Simulation summary

MnCoP (space group Pnma) / r2SCAN meta-GGA / magnetization M 1.03 Bohr magnetons per atom [experiment: saturation moment per atom 1.01 μB (powder, magnetization)]